MACE-MPA-0 (machine-learned potential) predicts that monoclinic Cu1 O8 S2 Sb1 in Pm, No. 6 (remark: without LO-TO splitting) has a highest zone-center phonon frequency of 1138 cm-1.
LDA predicts that wurtzite GaP in P6₃mc, No. 186 (ε_[112̄0] = +0.8%, uniaxial) has a volume of 20 Å³/atom. Experimentally, unstrained GaP (F-43m) has a volume of 20.24 Å³/atom (diffraction).
LAK predicts that Zr5CuSn3 in P63/mcm (-3% uniaxial strain along [11-20]) has a volume of 22 Å³/atom.
WC predicts that tetragonal Cu3 Ni1 in I4/mmm, No. 139 (ε_[100] = -1%, uniaxial) has a mean Fermi velocity of 5.467 10⁵ m/s.
HSE06@PBE predicts that monoclinic B1 Ga3 N8 Sb4 in Pm, No. 6 has a calculated band gap of 1.3 eV.
HSE06 predicts that a 2D slab of Fe1 H2 O2 (+0.5% equibiaxial in-plane strain) has an electron affinity of 1.1 eV.
PET-MAD-S 1.6+D3(BJ) (machine-learned potential) predicts that rhombohedral N2 Sn1 Zn1 in R3m, No. 160 (same cell size and shape as ZnGeN₂) (remark: without LO-TO splitting) has a highest zone-center phonon frequency of 798 cm-1.
r2SCAN predicts that hcp Y in P63/mmc (+1.2% biaxial strain in the (0001) plane) has a volume of 34 Å³/atom. As measured, unstrained Y (P63/mmc) has a volume of 33.79 Å³/atom (diffraction).
r2SCAN gives zinc-blende Si₀.₅Ge₀.₅ in F4̄3m, No. 216 (remark: doubtful: it includes the strain energy of another functional's geometry) a formation energy of 0.0 eV/atom.
PBE+D3(BJ) predicts that monoclinic ordered Rb₀.₅Li₀.₅F in C2/c, No. 15 (ε_[100] = +2.4%, uniaxial) has a calculated band gap of 6.5 eV.
PBE gives trigonal B1 Ga1 N3 Sc1 in P3m1, No. 156 (same cell size and shape as GaAlBN₃) a hole mass (harmonic mean over directions) of 0.833 m_e.
PET-MAD-S 1.6 (machine-learned potential) gives orthorhombic O5 Sb1 Ta1 in Pmma, No. 51 a volume of 14 Å³/atom.
PBE gives a 2D slab of Ge1 Se1 (ε = +2.25% along the shortest lattice translation, zero transverse strain) an energy relative to the unstrained cell of 2.654 meV/atom and a uniaxial stress, positive in tension of 1.028 N/m.
LDA gives rhombohedral C1 Ge2 Si5 in R3m, No. 160 a density of states within about 0.2 eV of the Fermi level of 0.085 states/eV per atom.
PBE gives B2 PdAl in Pm-3m a volume of 15 Å³/atom.
PBE gives a sheet of SnSe (-2% biaxial strain in its plane) a hole mass (harmonic mean over directions) of 0.100 m_e, an energy relative to the unstrained cell of 6.505 meV/atom and a mean in-plane stress, positive in tension of -1.184 N/m.
PET-OMAD-S (machine-learned potential) predicts that epsilon-Ag3Sn in Pmmn (+0.8% biaxial strain in the (001) plane) has an energy relative to the unstrained cell of 0.590 meV/atom and a mean in-plane stress, positive in tension of 0.582 GPa.
LDA gives WMoO4 in Cmmm (remark: doubtful: it includes the strain energy of another functional's geometry) a formation energy of -2.3 eV/atom.
SevenNet-0 (machine-learned potential) gives orthorhombic C1 O6 Ti2 in C222, No. 21 (remark: without LO-TO splitting) a highest zone-center phonon frequency of 1167 cm-1.
PBEsol predicts that cubic Li1 Pb2 Ru1 in Fm3̄m, No. 225 has an elastic constant C11 of 109.3 GPa, an elastic constant C12 of 80.52 GPa, an elastic constant C44 of 20.05 GPa, a Poisson's ratio (Hill average) of 0.408, a longitudinal speed of sound in a polycrystal of 3.135 km/s and a transverse speed of sound in a polycrystal of 1.233 km/s.
PBE predicts that FeCo3 in Pm-3m (remark: doubtful) has a mean Fermi velocity of 3.037 10⁵ m/s.
PET-OMat-S (machine-learned potential) predicts that rhombohedral Ta1 W1 in R3̄m, No. 166 has a formation energy of -0.1 eV/atom.
LDA predicts that AlInN2 in Cm (+0.75% biaxial strain in the (001) plane) has a hole mass (harmonic mean over directions) of 0.395 m_e.
r2SCAN gives cubic Ca2 Ge1 Li1 in F4̄3m, No. 216 a density of states within about 0.2 eV of the Fermi level of 0.609 states/eV per atom.
HSE06@PBE gives xenotime YPO₄ in I4₁/amd, No. 141 ([100]–[001] shear strain: +4.5%) a calculated band gap of 8.0 eV. As measured, unstrained YPO4 (I41/amd) has a band gap of 8.1 eV.
LDA gives PdNi3Si4 in Pm (+2% biaxial strain in the (001) plane) a lattice constant a of 5.312 Å, a lattice constant b of 3.416 Å, a lattice constant c of 5.526 Å, a density of 6.540 g/cm³, a mean distance to the nearest neighbour of 2.291 Å and a shortest distance from Si to its first shell of neighbours of 2.231 Å.
r2SCAN gives 2H-AlN (biaxial ε∥ = +2%, (0001) plane) an energy relative to the unstrained cell of 12.09 meV/atom and a mean in-plane stress, positive in tension of 8.993 GPa.
LDA gives a sheet of MoSe2 (+2.4% uniaxial strain in its plane, at right angles to a shortest lattice vector) a calculated smallest direct gap of 1.540 eV.
PBE predicts that orthorhombic Ba3 O8 Sr1 Zr2 in Amm2, No. 38 (ε_[001] = -1.5%, uniaxial) (remark: doubtful) has a mean electron effective mass of 0.53 m_e.
HSE06@PBE predicts that a sheet of BiAsSe2Te has an ionization energy of 5.9 eV.
PBE predicts that rhombohedral As10 Cu3 Ni1 Tl1 in R3m, No. 160 has a largest spin moment on one atom of 0.000 μB.
MEAM (force field) predicts that Fe3Co2Ni in P4/mmm (-2.4% biaxial strain in the (001) plane) has a volume of 12 Å³/atom.